DFT results

trigonal ordered In0.25Ga0.75P0.75Sb0.25 (space group P3m1, trigonal) (at 3 GPa) was studied in r2SCAN meta-GGA (remark: without LO-TO splitting), where its highest zone-center phonon frequency equals 384 cm-1.
KNa2Au3P2 (space group R-3m) (+3% shear strain between [1-100] and [0001]) was studied in r2SCAN meta-GGA (remark: without LO-TO splitting), where its highest zone-center phonon frequency equals 358 cm-1.
Within DFT-LDA, NaH2N (space group P-421m) (-0.5% biaxial strain in the (001) plane) (remark: without LO-TO splitting) is found to have a highest zone-center phonon frequency of 3218 cm-1. Experimentally, unstrained NaH2N (Fddd) has a highest zone-centre phonon of 3261 cm⁻¹ (powder, 295 K, Raman spectroscopy).
cubic Rh7Ga (space group Fm-3m, cubic) (uniaxial [001] strain of +1.6%) was studied in GFN1-xTB (tight binding) (remark: without LO-TO splitting), where its highest zone-center phonon frequency equals 252 cm-1.
Within GGA-PBEsol, orthorhombic MnAlF5 (space group Immm, orthorhombic) (remark: without LO-TO splitting) is found to have a highest zone-center phonon frequency of 658 cm-1.
monoclinic FePtNi10 (space group C2/m, monoclinic) (uniaxial [010] strain of -1.6%) was studied in SevenNet-0 (machine-learned potential) (remark: without LO-TO splitting), where its highest zone-center phonon frequency equals 297 cm-1.
rhombohedral ordered Mg0.2Hg0.2Zn0.6S (space group R3m, rhombohedral) was studied in GGA-PBEsol (remark: without LO-TO splitting), where its highest zone-center phonon frequency equals 386 cm-1.
Within GGA-PBEsol, monoclinic Pd4AuIn (space group C2/m, monoclinic) (remark: without LO-TO splitting) is found to have a highest zone-center phonon frequency of 202 cm-1.
Within GGA-PBEsol, trigonal SrNiTeO6 (space group P312, trigonal) ((0001) plane strained biaxially by +1.2%) (remark: without LO-TO splitting) is found to have a highest zone-center phonon frequency of 668 cm-1.
orthorhombic ordered Al0.5In0.5Sc (space group Pmmm, orthorhombic) was studied in MACE-MPA-0 (machine-learned potential) (remark: without LO-TO splitting), where its highest zone-center phonon frequency equals 244 cm-1.
rhombohedral HgGa4Bi4Se (space group R3m, rhombohedral) was studied in GGA-PBEsol (remark: without LO-TO splitting), where its highest zone-center phonon frequency equals 222 cm-1.
Within r2SCAN meta-GGA, trigonal Zn3Ga2 (space group P-3m1, trigonal) (remark: without LO-TO splitting) is found to have a highest zone-center phonon frequency of 182 cm-1.
NbAg2Au (space group I4/mmm) was studied in MACE-MPA-0 (machine-learned potential) (remark: doubtful: it relaxed to a cell whose proportions differ from the given one's by over 8%; without LO-TO splitting), where its highest zone-center phonon frequency equals 184 cm-1.
Within PET-OMAD-S (machine-learned potential), LiIn2SbTe2 (space group I-4m2) (+0.75% biaxial strain in the (110) plane) (remark: without LO-TO splitting) is found to have a highest zone-center phonon frequency of 323 cm-1.
trigonal Ag2In3 (space group P-3m1, trigonal) was studied in HSEsol (remark: without LO-TO splitting), where its highest zone-center phonon frequency equals 144 cm-1.
cubic W3Ir (space group Pm-3n, cubic) was studied in GGA-PBEsol (remark: without LO-TO splitting), where its highest zone-center phonon frequency equals 264 cm-1.
Within r2SCAN meta-GGA, CdBeZn2O4 (space group I-42m) (remark: without LO-TO splitting) is found to have a highest zone-center phonon frequency of 673 cm-1.
tetragonal Zr3Pd4As4 (space group I-42m, tetragonal) (with the lattice vectors of Zr3Pd4Sb4) was studied in GGA-PBEsol (remark: without LO-TO splitting), where its highest zone-center phonon frequency equals 192 cm-1.
rhombohedral Mg2InN (space group R-3m, rhombohedral) was studied in GGA-PBEsol (remark: without LO-TO splitting), where its highest zone-center phonon frequency equals 489 cm-1.
Within HSE06 hybrid DFT, trigonal CoAuCu (space group P3m1, trigonal) ((11-20) plane strained biaxially by +3%) (remark: without LO-TO splitting) is found to have a highest zone-center phonon frequency of 204 cm-1.
CaRuCdH6 (space group Cm) (on the lattice of BaRuCdH6) was studied in r2SCAN meta-GGA (remark: without LO-TO splitting), where its highest zone-center phonon frequency equals 1852 cm-1.
Within GGA-PBEsol, RuIr5 (space group Cmmm) (+2% biaxial strain in the (001) plane) (remark: without LO-TO splitting) is found to have a highest zone-center phonon frequency of 207 cm-1.
Within PET-OMAD-S (machine-learned potential), orthorhombic AsNO (space group I212121, orthorhombic) (remark: without LO-TO splitting) is found to have a highest zone-center phonon frequency of 893 cm-1.
tetragonal BeCu2SiS4 (space group I-42m, tetragonal) ((100) plane strained biaxially by +2%) was studied in r2SCAN meta-GGA (remark: without LO-TO splitting), where its highest zone-center phonon frequency equals 564 cm-1.